r2SCAN meta-GGA run on Al3GaO6 (Cm) finished: harmonic mean of the directional hole effective masses = 3.753 m_0
DFT-LDA run on WCrSe4 (P-6m2) finished: CBM effective mass = 1.34 m_0
SevenNet-l3i5 (machine-learned potential) run on MnCd2S2Se (P3m1) (remark: not the ground state) finished: ΔEf = -0.6 eV/atom
PET-OMat-S (machine-learned potential) run on CuNi4Co3 (P4mm), +1% uniaxial strain along [100] finished: average volume per atom = 11 Å^3/atom
r2SCAN meta-GGA run on ordered Sn0.2Si0.3Ge0.5 (Imm2), +1.5% uniaxial strain along [010] finished: distance from silicon to the furthest atom in its first coordination sphere = 2.445 Å, average Poisson strain = -0.299 %
r2SCAN meta-GGA run on In2AlNAs2 (P3m1) finished: density of states within about 0.2 eV of the Fermi energy = 0.109 states/eV per atom
PET-MAD-S 1.6 (machine-learned potential) run on Zr2HfN3 (I4/mmm) (remark: without LO-TO splitting) finished: top zone-centre optical mode = 491 cm^-1
DFT (PBEsol) run on barium aluminum tantalate (Ba2AlTaO6) (P4/mmm), -2% biaxial strain in the (100) plane finished: energy relative to the unstrained structure = 12.01 meV per atom, average in-plane normal stress (+ tensile, − compressive) = -7.519 GPa
optB86b-vdW run on Sn (Pm-3m) finished: density of states within about 0.2 eV of the Fermi energy = 0.583 states/eV per atom, Fermi velocity averaged over the Fermi surface = 13.09 10⁵ m/s
DFT-LDA run on AlGaO3 (R-3c) (remark: doubtful: it includes the strain energy of another functional's geometry) finished: ΔEf = -2.7 eV/atom
r2SCAN meta-GGA run on Pb2ScKO6 (Amm2), at 8 GPa finished: length of lattice vector a = 8.299 Å, b lattice parameter = 5.781 Å, c = 5.936 Å, density = 6.933 g cm⁻³, average nearest-neighbour interatomic distance = 2.137 Å, shortest center-to-vertex distance in the Pb coordination polyhedron = 2.067 Å
revPBE run on AgCo (P-6m2), spins alternating (10-11) planes finished: magnetic moment = 0.0 μB/atom
r2SCAN meta-GGA run on arsenic(III) sulfide (As2S3), atomically thin sheet, on the lattice of As2Se3 finished: ionization energy = 5.9 eV
r2SCAN+rVV10 run on B2NP (Cm), +2.4% uniaxial strain along [001] finished: energy relative to the unstrained structure = 7.472 meV per atom, σ_uniaxial (tensile > 0) = 10.53 GPa
PBE+D3(BJ) run on HfGeTe4 (Cmc21), +1.5% biaxial strain in the (010) plane finished: average volume per atom = 28 Å^3/atom [experiment: unstrained HfGeTe4 (Cmc21): volume = 29.03 Å³/atom (290 K, diffraction)]
r2SCAN meta-GGA run on ordered In0.5GaAl0.5O3 (R3), +3.38% shear strain between [0001] and [11-20] finished: energy relative to the unstrained structure = 3.164 meV per atom, shear stress σs = 2.892 GPa
DFT (PBEsol) run on CdCa3O4 (Cmmm), -1.5% uniaxial strain along [100] finished: average volume per atom = 13 Å^3/atom
DFT (PBEsol) run on SnSi2 (I4/mmm), -0.75% biaxial strain in the (110) plane finished: density of states within about 0.2 eV of the Fermi energy = 0.455 states/eV per atom, Fermi velocity averaged over the Fermi surface = 12.70 10⁵ m/s, average in-plane normal stress (+ tensile, − compressive) = -1.274 GPa
DFT (PBE) run on wurtzite boron nitride (remark: without LO-TO splitting) finished: top zone-centre optical mode = 1110 cm^-1 [experiment: BN (hexagonal, P63/mmc): highest zone-centre phonon = 1370 cm⁻¹ (Lorentz oscillator parameters from literature infrared data)]
GW (G0W0 from LDA) run on ordered Cd0.5Zn0.5Te (P3m1) finished: calculated direct band gap = 1.427 eV
DFT (PBEsol) run on CaPbSb4O12 (P-31m) finished: CBM effective mass = 0.39 m_0
DFT (PBE) run on Co6ScGe6 (P6/mmm) finished: average volume per atom = 13 Å^3/atom
DFT-LDA run on HgTe (P3221) finished: average volume per atom = 29 Å^3/atom [experiment: HgTe (F-43m): volume = 33.50 Å³/atom (diffraction)]
DFT (PBE) run on Zn6B2C3O3 (Pmm2), at 6 GPa finished: distance from carbon to the furthest atom in its first coordination sphere = 2.198 Å, (V − V0)/V0 = -5.848 %
PET-OMat-S (machine-learned potential) run on Cu2ZnSnS4 (I-4), +1.5% uniaxial strain along [001], other dimensions held finished: energy relative to the unstrained structure = 1.274 meV per atom, σ_uniaxial (tensile > 0) = 1.331 GPa
PET-OMat-S+D3(BJ) (machine-learned potential) run on trigonal tellurium (P3121), -4.5% uniaxial strain along [1-100], other dimensions held finished: lowest ω_opt(Γ) (< 0 if imaginary) = 78.09 cm^-1
DFT (PBE) run on WC-type NbN (P-6m2) finished: average volume per atom = 11 Å^3/atom [experiment: volume = 10.44 Å³/atom (diffraction)]
DFT-LDA run on MnCaSi (P4/nmm), +0.75% uniaxial strain along [001] finished: magnetic moment = 0.6 μB/atom
r2SCAN+rVV10 run on MgPbSeTe (P3m1) finished: average volume per atom = 36 Å^3/atom
LAK run on Ni9Pt2Fe (P4/mmm) finished: density of states within about 0.4 eV of the Fermi energy = 0.784 states/eV per atom, spin polarization near the Fermi level = -66.50 %, highest spin magnetic moment among all atomic sites = 3.180 μB
DFT (PBE) run on ordered PbS0.25Se0.25Te0.5 (C2/m) (remark: doubtful) finished: harmonic mean of the directional hole effective masses = 0.128 m_0
PET-OMat-S (machine-learned potential) run on orthorhombic magnesium silicon nitride, +1.2% uniaxial strain along [010] finished: average volume per atom = 11 Å^3/atom